Computed values

We ran GFN1-xTB (tight binding) on InGaAlP<sub>3</sub> (indium gallium aluminum phosphide) in Cm and found that its Debye characteristic temperature from elastic data is 355.0 K. We ran r2SCAN+D3(BJ) on Cs2GeCl5I in I4mm (remark: without LO-TO splitting) and found that its highest Γ-point phonon frequency is 299 cm⁻¹. We ran mBEEF on the Ag-Pt-Ga compound AgPt<sub>2</sub>Ga in I4/mmm and found that its V/N is 15 A^3/atom. We ran hybrid DFT (HSE06) on the Ni-Au-In compound NiAuIn in Imma (remark: without LO-TO splitting) and found that its highest Γ-point phonon frequency is 243 cm⁻¹. When the Ba-Sr-Ag compound Ba<sub>2</sub>Sr<sub>2</sub>Ag in P4/mmm (on the lattice of Ba2Sr2Cu) is calculated with DFT (r2SCAN), the electron-phonon resistivity at 300 K is 61 micro-ohm cm. When LiOsF6 in P312 is calculated with PBEsol+U, the largest single-site spin moment (m<sub>max</sub>) is 2.014 μB. When 1T-VS<sub>2</sub> (+2.4% uniaxial strain along [11-20]) is calculated with r2SCAN+D3(BJ), the a is 3.254 Å, the c-axis lattice parameter is 5.665 Å, the density is 3.627 g/cc, the ⟨d<sub>NN</sub>⟩ is 2.343 Å, the shortest V–neighbor distance in the first coordination shell is 2.343 Å and the longest V–X distance (X = first-shell neighbor) is 2.368 Å. When unstrained VS2 (P-3m1) is measured, a = 3.231, c = 5.709 Å (powder, 5 K, synchrotron X-ray diffraction). When ZrSc2Al9 in P-3m1 is calculated with PET-OMAD-S (machine-learned potential), the shear modulus (VRH average) is 61.31 GPa, the aggregate Young's modulus Y (VRH) is 149.1 GPa, the maximum phonon frequency at Γ (simulation cell) is 330.6 cm⁻¹, the enthalpy of mixing ΔH<sub>mix</sub> from the Pm-3m end members ScAl<sub>3</sub> and ZrAl<sub>3</sub> is -7.231 meV/atom, the Poisson's ratio (Voigt–Reuss–Hill average) is 0.216 and the longitudinal acoustic velocity (polycrystalline average) is 6.976 km/s. We ran DFT (r2SCAN) on HfCuNiAl in P63mc and found that its heat of formation is -0.5 eV atom⁻¹. When PtNiCuAl3 in P3m1 (+2.4% uniaxial strain along [1-100], other dimensions held) is calculated with DFT (r2SCAN), the ⟨d<sub>NN</sub>⟩ is 2.521 Å, the shortest Pt–neighbor distance in the first coordination shell is 2.556 Å and the longest Pt–X distance (X = first-shell neighbor) is 2.634 Å. We ran DFT (LDA) on Ta2V2WRu in P4mm and found that its DOS within ~0.4 eV of E<sub>F</sub> is 0.698 states/eV per atom. We ran SCAN on La2TiInO6 in R-3 and found that its net magnetization is 0.1 Bohr magnetons per atom. When SrPbF<sub>6</sub> (strontium lead fluoride) in R-3m is calculated with DFT (r2SCAN), the effective mass of electrons is 0.65 m_0. We ran DFT (LDA) on InAlP<sub>2</sub> (indium aluminum phosphide) in Pmmn and found that its V/N is 18 A^3/atom. We ran DFT (LDA) on FeAuF<sub>6</sub> (iron gold fluoride) in R-3 and found that its net magnetization is 0.4 Bohr magnetons per atom. We ran DFT (r2SCAN) on the Mn-Rh-Al compound MnRh<sub>2</sub>Al<sub>3</sub> in P4/mmm and found that its heat of formation is -0.9 eV atom⁻¹.